Calculated properties

Crystal & Symmetry & Case & Functional & Calculated Eg [eV] & experiment \\
\hline
tetragonal Al2PSb & P-4m2 & +2% uniaxial strain along [100] & PBEsol0 & 1.78 & - \\
magnesite (MgCO3) & R-3c & - & RPBE & 5.18 & - \\
β-sodium azide & - & +3% uniaxial strain along [0001], other dimensions held & HSE06@PBE & 5.20 & - \\
half-Heusler lithium zinc nitride & - & +1.5% biaxial strain in the (111) plane & WC & 0.56 & unstrained LiZnN (F-43m): band gap 1.91 eV (at an unstated temperature) \\
ScInN2 & P4/mmm & +3.6% shear strain between [001] and [110] & DFT-PBEsol & 0.56 & - \\
Cu3Ir & Pm-3m & - & DFT (r2SCAN) & 0.00 & - \\
tetragonal lithium zinc thiophosphate & I-4 & at 4.5 GPa & DFT (LDA) & 2.28 & LiZnPS4 (I-4) at ambient pressure: optical gap 3.38 eV (at an unstated temperature) \\
hexagonal KSnBi & P63mc & - & DFT (LDA) & 0.00 & - \\
rock-salt AgBr & Fm-3m & - & revPBE & 0.79 & band gap 2.5 eV (powder, UV-vis diffuse reflectance) \\
wurtzite aluminum nitride & P63mc & +1.2% biaxial strain in the (0001) plane & revPBE & 3.91 & unstrained AlN (2H, P63mc): band gap 6.2 eV (direct) \\
tetragonal Ga2PAs & P-4m2 & on the lattice of Al2PAs & HSE06@PBE & 1.83 & unstrained Ga2PAs (alloy, F-43m): band gap 2.0 eV (300 K) \\
L12 TiPd3 & Pm-3m & -1.6% uniaxial strain along [001] & DFT (r2SCAN) & 0.00 & - \\